{"compound": "RbKAuSb (rubidium potassium gold antimonide)", "space_group": "Amm2", "method": "DD-RSH-CAM", "calculated widest gap near the Fermi level [eV]": 1.885, "calculated gap between filled and empty levels [eV]": 1.885}
{"compound": "In4Ga4SSe7", "space_group": "Cm", "system": "neutral Va_In (site 2 of 4), cell size N_atoms = 48", "method": "r2SCAN+rVV10", "calculated widest gap near the Fermi level [eV]": 0.524, "calculated gap between filled and empty levels [eV]": 0.000}
{"compound": "In4Ga4P7As", "space_group": "P1", "method": "AM05", "calculated widest gap near the Fermi level [eV]": 0.736, "calculated gap between filled and empty levels [eV]": 0.736}
{"compound": "HfGeSiN4", "space_group": "Cm", "system": "Ta_Hf (6-fold site), substitution level 1/4", "method": "HSE06", "calculated widest gap near the Fermi level [eV]": 2.430, "calculated gap between filled and empty levels [eV]": 0.000}
{"compound": "CdIn2GeN4", "space_group": "I-42m", "system": "neutral Ar_i, cell size N_atoms = 32", "method": "HSE06", "calculated widest gap near the Fermi level [eV]": 0.393, "calculated gap between filled and empty levels [eV]": 0.178}
{"compound": "Ba2Bi2S5 (barium bismuth sulfide)", "space_group": "C2/m", "method": "DD-r2SCANH+SOC", "calculated widest gap near the Fermi level [eV]": 1.613, "calculated gap between filled and empty levels [eV]": 1.613}
{"compound": "Mg3Cd2HgTe6", "space_group": "Cm", "system": "neutral Te vacancy (site 6 of 6), 36-atom cell", "method": "N12", "calculated widest gap near the Fermi level [eV]": 1.102, "calculated gap between filled and empty levels [eV]": 1.102}
{"compound": "ScIn2Al2N5", "space_group": "Imm2", "system": "B substituting for Al, 1 in 10", "method": "DD-RSH-CAM", "calculated widest gap near the Fermi level [eV]": 3.053, "calculated gap between filled and empty levels [eV]": 3.053}
{"compound": "In8Te3Se4S", "space_group": "P3m1", "system": "neutral Te vacancy (site 3 of 3), 48-atom cell", "method": "HSE06+D3(BJ)", "calculated widest gap near the Fermi level [eV]": 0.875, "calculated gap between filled and empty levels [eV]": 0.875}
{"compound": "alpha-SrSiO3", "space_group": "C2/c", "system": "Ni substituting for Si (site 2 of 2), 1 in 6", "method": "r2SCAN0", "remark": "doubtful", "calculated widest gap near the Fermi level [eV]": 3.287}
{"compound": "KP2BiS6", "space_group": "P21", "system": "Se_S (site 2 of 6), substitution level 1/24", "method": "HSE06", "calculated widest gap near the Fermi level [eV]": 3.138, "calculated gap between filled and empty levels [eV]": 3.138, "lab value": "undoped KP2BiS6 (P21): band gap = 2.3 eV (powder, 295 K, UV-vis diffuse reflectance)"}
{"compound": "Lu2Ti2O7 (lutetium titanium oxide)", "space_group": "C2/m", "system": "neutral Va_Ti, cell size N_atoms = 33", "method": "HSE06", "calculated widest gap near the Fermi level [eV]": 2.344, "calculated gap between filled and empty levels [eV]": 2.344, "net spin moment of the cell [μB]": 4, "largest spin moment on one atom [μB]": 0.851}